Computed values

According to GGA-PBEsol, ZrNbMoP3 (zirconium niobium molybdenum phosphide) in No. 146 has a cell volume per atom of 15.8 Å³ per atom.

According to AM05, the Hf-Nb compound HfNb in No. 11 has a cell volume per atom of 19.4 Å³ per atom.

At the DFT-LDA level, the Nb-Ni compound NbNi5 in No. 216 shows a cell volume per atom of 11.2 Å³ per atom.

According to PET-MAD-S 1.6 (machine-learned potential), GaTlPAs in No. 160 has a cell volume per atom of 25.2 Å³ per atom.

At the r2SCAN meta-GGA level, Ge (germanium) in No. 63 shows a cell volume per atom of 22.8 Å³ per atom. Experiment gives Ge (Fd-3m) a volume of 22.64 Å³/atom (298 K, diffraction).

According to MACE-MPA-0 (machine-learned potential), the Y-Co-Sn compound YCoSn2 in No. 63 has a cell volume per atom of 20.8 Å³ per atom.

At the r2SCAN meta-GGA level, Ca5SrP3At3 in No. 8 (at 6 GPa) shows a cell volume per atom of 27.8 Å³ per atom.

At the HSE12s level, NiAs-type aluminium phosphide in No. 194 (at 2 GPa) shows a cell volume per atom of 15.6 Å³ per atom.